## rhombohedral SnGeSi<sub>6</sub> [R3m], P = 3 GPa
DFT-LDA results
remark: without LO-TO splitting
highest Γ-point phonon frequency: 499 cm^-1

## cubic TaWCo<sub>6</sub> [Fm-3m]
MACE-MPA-0 (machine-learned potential) results
remark: without LO-TO splitting
highest Γ-point phonon frequency: 256 cm^-1

## δ2-MoN, uniaxial [1-100] strain of -4.5%, laterally clamped
PET-OMAD-S (machine-learned potential) results
remark: without LO-TO splitting
highest Γ-point phonon frequency: 694 cm^-1

## trigonal ZrTiS<sub>4</sub> [P-3m1], under biaxial strain of +2.4% in the (0001) plane
DFT-LDA results
remark: without LO-TO splitting
highest Γ-point phonon frequency: 356 cm^-1

## rhombohedral CdSnS<sub>3</sub> [R32]
DFT (PBEsol) results
remark: without LO-TO splitting
highest Γ-point phonon frequency: 326 cm^-1

## rhombohedral Al<sub>2</sub>PSb [R3m], P = 8 GPa
DFT (PBE) results
remark: without LO-TO splitting
highest Γ-point phonon frequency: 459 cm^-1

## ZnAl2 [I4/mmm], at 4 GPa
DFT (PBEsol) results
remark: without LO-TO splitting
highest Γ-point phonon frequency: 300 cm^-1

## orthorhombic SnSe [Cmcm], uniaxial [100] strain of -1.5%, laterally clamped
rVV10 results
remark: without LO-TO splitting
highest Γ-point phonon frequency: 153 cm^-1

## KMgAs [P4/nmm], +3% biaxial strain in the (100) plane, other dimensions held
PW91 results
remark: without LO-TO splitting
highest Γ-point phonon frequency: 278 cm^-1

## InGaNAs [P3m1]
DFT (PBE) results
remark: without LO-TO splitting
highest Γ-point phonon frequency: 514 cm^-1

## cubic PbHfMoO<sub>6</sub> [F-43m]
DFT (PBE) results
remark: without LO-TO splitting
highest Γ-point phonon frequency: 884 cm^-1

## orthorhombic W<sub>3</sub>Re [Immm], +3% axial strain in the [001] direction
EAM (force field) results
remark: without LO-TO splitting
highest Γ-point phonon frequency: 295 cm^-1

## rhombohedral In<sub>2</sub>SeS [R3m], +1.5% axial strain in the [0001] direction
DFT-LDA results
remark: without LO-TO splitting
highest Γ-point phonon frequency: 272 cm^-1

## MgZnSn2O6 [R3]
MACE-MPA-0 (machine-learned potential) results
remark: without LO-TO splitting
highest Γ-point phonon frequency: 596 cm^-1

## cubic MoO<sub>3</sub> [Pm-3m]
r2SCAN meta-GGA results
remark: without LO-TO splitting
highest Γ-point phonon frequency: 528 cm^-1
observed: MoO3 (orthorhombic alpha, Pnma): highest zone-centre phonon 996 cm⁻¹ (300 K, micro-Raman)

## tetragonal Sn<sub>2</sub>GeSi [P-4m2]
DFT (PBEsol) results
remark: doubtful: the k-mesh, or the interpolation on it, may be too coarse; without LO-TO splitting
highest Γ-point phonon frequency: 322 cm^-1